DFT results

According to DFT (PBEsol), PdBaO₃ (P6₃mc) has a lowest optical phonon at the zone centre (negative if imaginary) of 82.31 cm⁻¹.
According to DFT (PBEsol), GaInAg₂Se₄ (I4̄2m) (remark: without LO-TO splitting) has a top optical phonon of 244 cm-1.
At the PET-OMAD-S (machine-learned potential) level, LaCaPTe (R3m) (remark: without LO-TO splitting) shows a top optical phonon of 231 cm-1.
According to mBEEF, Nb₄CN₃ (Pmm2) has an energy of formation of -0.98 eV/atom.
At the MACE-MPA-0 (machine-learned potential) level, PtSrTeO₆ (P312) shows a lowest optical phonon at the zone centre (negative if imaginary) of 113.7 cm⁻¹.
According to DFT (PBEsol), InTe (Fm3̄m) (-2.4% biaxial strain in the (111) plane) has a volume of 28.6 Å³/atom. Experimentally, unstrained InTe (Fm-3m) has a volume of 29.22 Å³/atom (diffraction).
According to GAM, SnGe₆C (R3m) has a density of states within about 0.2 eV of the Fermi level of 0.064 states/eV per atom.
According to r2SCAN meta-GGA, antiperovskite AlLa₃C has a volume of 28.4 Å³/atom.